Crystal, Space group, Functional, Volume [Å³ per atom], experiment
B19 TiAu, Pmma, hybrid DFT (HSE06), 16.9, TiAu (Pm-3m): volume = 17.23 Å³/atom (diffraction)